Tl<sub>2</sub>TeBr<sub>6</sub> (space group P4/mnc, #128) was studied in HSE06+D3 (remark: D3 may have made this false), where its mean atomic volume equals 32.3 Å^3/atom. As measured, Tl2TeBr6 (P4/mnc) has a volume of 33.10 Å³/atom (diffraction). Within DFT (LDA), Ag<sub>3</sub>Ba<sub>4</sub>Ge<sub>20</sub> (space group Pm-3n, #223) is found to have a mean atomic volume of 22.6 Å^3/atom. Experiment gives Ag3Ba4Ge20 (Pm-3n) a volume of 23.59 Å³/atom (diffraction). rocksalt EuSe was studied in B3LYP, where its unit-cell edge length a equals 6.299 Å. Experimentally, it has a = 6.197 Å (NaCl type). ZnGdCsTe<sub>3</sub> (space group Cmcm, #63) was studied in r2SCAN+rVV10, where its unit-cell edge length a equals 4.413 Å, its b equals 16.711 Å and its c-axis length equals 11.714 Å. When it is measured, a = 4.416, b = 16.715, c = 11.699 Å (153 K, diffraction, on the paper's own axes). Within HSEsol, CdIn2S4 (space group Fd-3m) is found to have a unit-cell edge length a of 10.802 Å. Experiment gives CdIn2S4 (Fd-3m) a = 10.797 Å (spinel). alpha-GaTe was studied in vdW-DF3-opt2, where its heat of formation equals -0.32 eV per atom. As measured, it has a formation enthalpy of -78 kJ/mol, or -0.40421 eV/atom (298 K, calorimetry). UN (space group Fm-3m) was studied in r2SCAN+rVV10 (remark: in its own antiferromagnetic order), where its net spin moment equals 0.00 μB/atom. chalcopyrite AlAgS<sub>2</sub> (space group I-42d, #122) was studied in AM05, where its mean atomic volume equals 20.9 Å^3/atom. As measured, it has a volume of 20.80 Å³/atom (diffraction). Within vdW-DF3-opt2, cubic Laves phase Ir<sub>2</sub>Nd is found to have a heat of formation of -0.72 eV per atom. Measurements on Ir2Nd (Fd-3m) find a formation enthalpy of -202.8 kJ/mol (powder, direct synthesis calorimetry). fluorite EuF<sub>2</sub> was studied in vdW-DF3-opt2, where its C33 equals 117 GPa, its C44 equals 29.6 GPa and its C66 equals 29.6 GPa. Experimentally, EuF2 (Fm-3m) has a C44 of 31.7 GPa (fluorite, single crystal, 77 K, ultrasonic). Within DFT (PBEsol), CsB<sub>3</sub>O<sub>5</sub> (space group P2<sub>1</sub>2<sub>1</sub>2<sub>1</sub>, #19) is found to have a calculated smallest direct gap of 5.55 eV. Experiment gives CsB3O5 (P212121) an optical gap of 7.42 eV (absorption edge). ZnCu<sub>2</sub>GeSe<sub>4</sub> (space group I-4, #82) was studied in PBE0, where its heat of formation equals -0.51 eV per atom. Rb2AgVS4 (space group Fddd) was studied in optB86b-vdW, where its heat of formation equals -1.02 eV per atom. rocksalt RbI (space group Fm-3m, #225) was studied in AM05, where its K<sub>0</sub> equals 9 GPa. Experimentally, RbI (Fm-3m) has a bulk modulus of 10.6 GPa (rocksalt, 293 K). Within DFT (PBE), Ga<sub>2</sub>Au (space group Fm-3m, #225) is found to have a C33 of 82.8 GPa, a C44 of 23.3 GPa and a C66 of 23.3 GPa. Within revPBE, B1 AgCl is found to have an optical permittivity ε<sub>opt</sub> of 4.65. In experiments on it, the electronic permittivity is 3.97.